Computed values

| Compound | Symmetry | System | Functional | Remark | Result | observed |
|---|---|---|---|---|---|---|
| SrOsRuO6 | P312 | - | DFT-r2SCAN | - | lattice constant a 5.283 angstrom; c-axis length 5.123 angstrom; density ρ 6.368 g/cm³; average nearest-neighbor distance 1.986 angstrom | - |
| L12 CrNi3 | Pm-3m | +2% uniaxial strain along [001] | DFT-PBEsol | - | net magnetic moment μ 0.54 μB per atom | - |
| ferroelectric LiNbO3 | R3c | +2.4% shear strain between [0001] and [1-100] | PBEsol+DMFT | - | largest long-lived d-shell local moment in the paramagnetic state 0.042 Bohr magnetons; largest instantaneous d-shell magnetic moment 1.359 Bohr magnetons | - |
| BePbN2 | I-42d | - | MACE-MPA-0 (machine-learned potential) | - | bulk modulus K 156 GPa | - |
| AuLa<sub>2</sub>Sb | P4/mmm | - | PET-OMat-S (machine-learned potential) | - | C<sub>44</sub> 20.81 GPa; Poisson's ratio ν<sub>H</sub> in the Hill approximation 0.364; longitudinal wave velocity of the polycrystalline aggregate 3.074 km/s; isotropic aggregate V<sub>S</sub> 1.420 km/s; θ<sub>D</sub>^el 155.0 K | - |
| NbO | Pm-3m | +1% uniaxial strain along [111] | LAK | - | average volume per atom 13.0 Å³/atom | unstrained NbO (Pm-3m): volume 12.44 Å³/atom (diffraction) |
| BeTe | F-43m | +1% biaxial strain in the (111) plane | TM | - | average volume per atom 22.3 Å³/atom | - |
| Fe<sub>2</sub>V | Immm | - | DFT-PBEsol | doubtful | formation energy from the elements -0.14 eV/atom | - |
| CdHgZn2Se4 | Cm | +2% uniaxial strain along [100] | DFT-HSE06 | - | wavenumber of the lowest-lying optical phonon at the Brillouin zone centre (negative if imaginary) 29.15 1/cm | - |
| CN<sub>5</sub>Ta<sub>6</sub> | R32 | - | PET-OMat-S (machine-learned potential) | - | average volume per atom 11.0 Å³/atom | - |
| BeGeN2 | I-42d | - | DFT-PBEsol | doubtful | electron effective mass 0.37 m₀ | - |
| BBe<sub>2</sub>F<sub>2</sub>KO<sub>3</sub> | R32 | -2.25% biaxial strain in the (10-10) plane, other dimensions held | HSE06+BSE | - | exciton binding energy (lowest direct state) 1.311 eV; spectral position of the lowest-energy bright exciton 7.221 eV; 589 nm refractive index with excitonic contributions included 1.561 | unstrained BBe2F2KO3 (R32): refractive index 1.41 (at 400 nm, along c) |
| As<sub>5</sub>GaSc<sub>4</sub> | Imm2 | - | HISS+SOC | - | electron effective mass 1.09 m₀ | - |
| ordered In<sub>0.6</sub>Al<sub>0.4</sub>As<sub>0.6</sub>P<sub>0.4</sub> | Cm | - | PET-OMAD-S (machine-learned potential) | - | Hill-averaged shear modulus G<sub>H</sub> 29.98 GPa; VRH Young's modulus 77.78 GPa; frequency of the highest optical mode at Γ in the computed cell 408.9 1/cm; Poisson's ratio ν<sub>H</sub> in the Hill approximation 0.297; H<sub>V</sub> (empirical estimate) 4.527 GPa; longitudinal wave velocity of the polycrystalline aggregate 4.759 km/s | - |
| AgLaSb<sub>2</sub>Zn | P3m1 | - | PET-MAD-S 1.6 (machine-learned potential) | without LO-TO splitting | highest phonon wavenumber at q = 0 (without LO–TO splitting) 158 1/cm | - |
| ordered Ta<sub>2.5</sub>Nb<sub>0.5</sub>CN<sub>2</sub> | Amm2 | - | DFT-r2SCAN | - | λ<sub>e</sub>-ph 0.368; electron mean free path at 300 K 7.600 nm | - |